Computed values

ZnSi2PN5 (Cm) by r2SCAN -> V/N 10.7 Å^3/atom
open-framework Si (Si24) (Cmcm) by r2SCAN -> V/N 20.7 Å^3/atom [experiment: Si (Fd-3m): volume = 20.02 Å³/atom (298 K, diffraction)]